Simulation summary

r²SCAN+rVV10 predicts that a Co_Ge center in germanium diselenide in I-42d (substitution level 1/10) has a net spin magnetisation per cell of 3 μ_B and a largest local spin magnetic moment μ_spin of 1.946 μ_B. DFT (PBEsol) gives a Sc_Hf center in Hf2TaNbGe2 in Immm (substitution level 1/10) a substitutional energy of 0.0 eV. SOGGA predicts that the (001) surface of TiNi4P2 in P42/mnm (8.8 Å film) has a vacuum work function of 4.7 eV. r2SCAN meta-GGA predicts that TiFeIrIn in F-43m has a D(E) averaged from about 0.4 eV below to about 0.4 eV above E_F of 0.413 states/eV per atom. r²SCAN+D3(BJ)-ATM predicts that the (10-10) surface of Hf3RhPd2Al3 in P-62m (6.2 Å film) has a vacuum work function of 3.8 eV. HISS gives a P_O center (3-fold site) in YSeO3F in P2_1/c (substitution level 1/12) a theoretical largest energy gap near the Fermi level of 2.635 eV, a theoretical electronic gap between occupied and empty levels of 2.635 eV and a net spin magnetisation per cell of 1 μ_B. HSE06 hybrid DFT gives the (11-20) facet of ZrGe2O6 in P-31m (d_slab = 9.8 Å) a theoretical lowest direct bandgap of 5.420 eV. HSE06 hybrid DFT gives Ca5MgS6 in C2/m an atomic volume of 22 Å3/atom. PBEsol+DMFT gives a Cd_Mn center in full-Heusler Co2MnGa (substitution level 1/8) a long-time d-shell moment in the paramagnet (maximum over sites) of 3.331 μ_B and a largest instantaneous d-shell magnetic moment of 3.537 μ_B. r2SCAN meta-GGA gives the (11-20) facet of Ru2CoNi in P-6m2 (d_slab = 6.5 Å) (remark: doubtful) a vacuum work function of 4.4 eV. HSE06 hybrid DFT predicts that WAlO4 in C2/m has a theoretical largest energy gap near the Fermi level of 2.348 eV and a theoretical electronic gap between occupied and empty levels of 2.348 eV. SevenNet-0 (machine-learned potential) predicts that the (110) facet of Ti3Fe2Ga in P4/mmm (d_slab = 6.2 Å) has a surface energy per unit area of 1.7 J/m2. r²SCAN+D3(BJ) predicts that a nanosheet of Hf3ZrS8 in R-3m (number of layers: 1) has an E_form of -1.8 eV atom⁻¹. Experimentally, Sr2Ta2O7 (Cmcm) has a band gap of 4.6 eV. MS1 gives strontium pyrotantalate in Cmcm a theoretical bandgap energy of 3.3 eV. PET-OMat-S (machine-learned potential) predicts that a Se_Te^{0} center in Hg3SSeTe in Imm2 (30-atom host supercell, chemical potentials taken from the elemental phases) has a formation energy of -0.1 eV. HSE06 hybrid DFT predicts that Zn2ZrF8 in C2/m has an E_form of -3.1 eV atom⁻¹. HISS gives copper germanium selenide in P31m a D(E) averaged from about 0.4 eV below to about 0.4 eV above E_F of 0.096 states/eV per atom. TM predicts that a Va_Sb^{0} center (site 5 of 5) in Ga4Al2AsSb5 in P1 (36-atom host supercell, chemical potentials taken from the elemental phases) (remark: doubtful: it includes the strain energy of another functional's geometry) has a formation energy of 2.9 eV. r2SCAN meta-GGA predicts that a Va_N^{0} center in Ti4AuSbN2 in P-6m2 (32-atom host supercell, chemical potentials taken from the elemental phases) has a formation energy of 4.0 eV. WC predicts that the (110) facet of V2CoPd in P4/mmm (d_slab = 7.4 Å) has a vacuum work function of 4.1 eV. SOGGA predicts that ScHf2N3 in P-3m1 has a D(E) averaged from about 0.2 eV below to about 0.2 eV above E_F of 0.250 states/eV per atom. DFT (PBEsol) gives an O_i^{0} center in Fe6PdNi5 in Cmmm (36 atoms per supercell) a D(E) averaged from about 0.4 eV below to about 0.4 eV above E_F of 0.828 states/eV per atom, a spin polarization near the Fermi level of -32.92 % and a largest local spin magnetic moment μ_spin of 2.665 μ_B. r²SCAN+D3(BJ) predicts that Ti3TaSn2 in P-3m1 has a D(E) averaged from about 0.4 eV below to about 0.4 eV above E_F of 0.735 states/eV per atom. r²SCAN+SOC predicts that Zr2TiAu in P4/mmm has a D(E) averaged from about 0.2 eV below to about 0.2 eV above E_F of 0.844 states/eV per atom and a Fermi-surface average of v_F of 2.521 10⁵ m/s.